Within DFT (r2SCAN), hexagonal Zr7O2N6 in P63/mmc is found to have a ΔH_f of -2.25 eV/atom.
La19Ni11O40 in P1 was studied in r²SCAN+U, where its ΔH_f equals -2.92 eV/atom.
Within r²SCAN+rVV10, monoclinic SnTeO4F2 in P21 (no spin) is found to have a ΔH_f of -1.66 eV/atom.
Within DFT (r2SCAN), tetragonal YTiGe (yttrium titanium germanide) in P4/nmm is found to have a ΔH_f of -0.82 eV/atom.
Within DFT (r2SCAN), tetragonal V-Ru-Au compound V4RuAu2 in I4/mmm is found to have a ΔH_f of -0.16 eV/atom.
Within r²SCAN+rVV10, monoclinic MgZnBe2Se4 (magnesium zinc beryllium selenide) in Pc is found to have a ΔH_f of -1.01 eV/atom.
Within DFT (r2SCAN), rhombohedral Mg7HfSn7GeF48 in R3 is found to have a ΔH_f of -3.18 eV/atom.
Within r²SCAN+rVV10, orthorhombic CuBF4 in Pbca is found to have a ΔH_f of -2.41 eV/atom.
Within DFT (r2SCAN), Cd3Sc2Ge3O12 garnet is found to have a ΔH_f of -2.23 eV/atom.
Within DFT (r2SCAN), orthorhombic Ti-In-Ga compound Ti6InGa in Pmma is found to have a ΔH_f of -0.26 eV/atom.
orthorhombic Ti3Si (titanium silicide) in Cmcm (no spin) was studied in DFT (r2SCAN), where its ΔH_f equals -0.48 eV/atom.
Sc4BiSb3 in Pm-3m was studied in r²SCAN+rVV10, where its ΔH_f equals -1.06 eV/atom.
Sc6Hf(CN2)2N6 in C2/m was studied in DFT (r2SCAN), where its ΔH_f equals -1.57 eV/atom.
Within DFT (PBEsol), HfPb in P4/nmm is found to have a ΔH_f of 0.02 eV/atom.
Within r²SCAN+rVV10, rhombohedral KY2ThSb2Te2 in R3m is found to have a ΔH_f of -1.43 eV/atom.
rhombohedral Tl4CdO3 (thallium cadmium oxide) in R-3m was studied in DFT (r2SCAN), where its ΔH_f equals -0.80 eV/atom.
Within r²SCAN+rVV10, trigonal SrLuGa3S7 (strontium lutetium gallium sulfide) in P31c is found to have a ΔH_f of -1.38 eV/atom.
orthorhombic Na3HI2 in Cmcm was studied in DFT (r2SCAN), where its ΔH_f equals -1.05 eV/atom.
triclinic Mg7FeSi4O16 in P-1 was studied in r²SCAN+U, where its ΔH_f equals -3.04 eV/atom.
When TaPd3 (I4/mmm) is measured, the formation enthalpy is -144.4 kJ/mol (direct synthesis calorimetry at 1473 K). orthorhombic Ta-Pd compound TaPd3 in Pmmn was studied in DFT (r2SCAN), where its ΔH_f equals -0.48 eV/atom.
Within DFT (r2SCAN), cubic AuAlSi (gold aluminum silicide) in F-43m is found to have a ΔH_f of -0.13 eV/atom.
Within r²SCAN+rVV10, In3TiSe3S2 in Pm is found to have a ΔH_f of -0.81 eV/atom.
In the lab, CoTe2 (Pnnm) shows a formation enthalpy of -19.5 kcal/mol, or -0.282 eV/atom (measured at 603-723 K, corrected to 298 K with estimated heat capacity change, emf cell). trigonal CoTe2 (cobalt telluride) in P-3m1 was studied in r²SCAN+rVV10, where its ΔH_f equals -0.17 eV/atom.
When Bi2O3 (α (bismite), P21/c) is measured, the formation enthalpy is -573.9 kJ/mol (298 K). cubic Bi2O3 (bismuth oxide) in I213 (no spin) was studied in hybrid DFT (HSE06), where its ΔH_f equals -1.02 eV/atom.